How well do first-principles methods describe K2Co3(SO4)3(OH)2·2H2O (Cmc21)?

Volume
- calculated, r2SCAN+U: 10.97 Å³/atom
- lab: 10.96 Å³/atom (173 K, diffraction)